Compound  Space group  Case  Functional  Remark  Result  experiment
CaBi2O6  No. 162  -  HSE06  -  softest optical mode frequency at q = 0 (negative if unstable) 79.97 cm^-1  -
TiSe2  No. 227  -  PBEsol  -  mean atomic volume 21.1 A^3/atom  TiSe2 (P-3m1): volume 21.80 Å³/atom (diffraction)
SrMgAg2In2  P-3m1  +3% shear strain between [1-100] and [0001]  PET-MAD-S 1.6 (machine-learned potential)  without LO-TO splitting  highest-frequency Γ mode without LO–TO splitting 184 cm^-1  -
TaMo3  No. 71  -  EAM (force field)  -  highest zone-center phonon frequency of the computed cell 260.2 cm^-1  -
ordered AlAs0.8Sb0.2  No. 160  -  vdW-DF3-opt2  doubtful: it includes the strain energy of another functional's geometry  formation energy per atom -0.43 eV/atom  -
Sc2Hf2O7  No. 12  -  HSE06+BSE  -  binding energy of the lowest zero-momentum exciton 0.963 eV; photon energy of the first optically allowed exciton resonance 5.446 eV; n_BSE(589 nm) 2.053  -
TaNi5  No. 216  uniaxial strain ∥ [111]: -2.4%  PBEsol  -  mean atomic volume 11.3 A^3/atom  -
NaIrSe2  R-3m  -  r2SCAN  -  density ρ 7.572 g/cm3; mean distance to the closest neighbouring atom 2.640 Å; lattice constant a 3.813 Å; lattice parameter c 19.50 Å; average nearest-neighbor distance at the 6-coordinate Na site 2.982 Å  -
ordered Ga0.5Al0.5N  No. 31  (001) in-plane biaxial strain of -3%  PBEsol  -  strain energy Es 29.81 meV atom⁻¹; mean in-plane stress (negative in compression) -14.79 GPa  -
LiZnSeCl  No. 160  -  r2SCAN  -  electron effective mass m* 0.20 m_e  -
Cd3In2GaP3Se3  No. 8  -  r2SCAN  without LO-TO splitting  highest-frequency Γ mode without LO–TO splitting 345 cm^-1  -
Mg2Cu3Ge  R-3m  -  PET-OMat-S (machine-learned potential)  -  mean atomic volume 15.0 A^3/atom  -
GeO  No. 29  -  r2SCAN  -  calculated bandgap energy 2.22 eV  -
Ti3N4  C2/m  on the lattice of Hf3N4  r2SCAN  -  mean distance to the closest neighbouring atom 2.018 Å; average nearest-neighbor distance at the 6-coordinate Ti site 2.183 Å  -
YRu  No. 194  -  MACE-MPA-0 (machine-learned potential)  -  K0 86 GPa  -
AlW2Mo5  No. 139  -  PET-OMat-S (machine-learned potential)  -  K0 232 GPa  -